DFT results

PET-MAD-S 1.6 (machine-learned potential) predicts that RbSnInF6 (P1) (remark: doubtful) has a min. optical phonon freq. at Γ (imag. as negative) of 40.07 cm-1.
PBEsol gives spinel ZnGa₂O₄ (-1% [111] uniaxial strain) a min. optical phonon freq. at Γ (imag. as negative) of 126.1 cm-1, a direction-averaged optical dielectric constant of 4.237, a n_∞ (orientational average) of 2.058 and a double refraction (n_e − n_o) of -0.009. In experiments on unstrained ZnGa2O4 (Fd-3m), the electronic permittivity is 3.78 (single crystal, infrared ellipsometry). In experiments on unstrained ZnGa2O4 (spinel, Fd-3m), the refractive index is 1.936 (single crystal, at 800 nm, ellipsometry).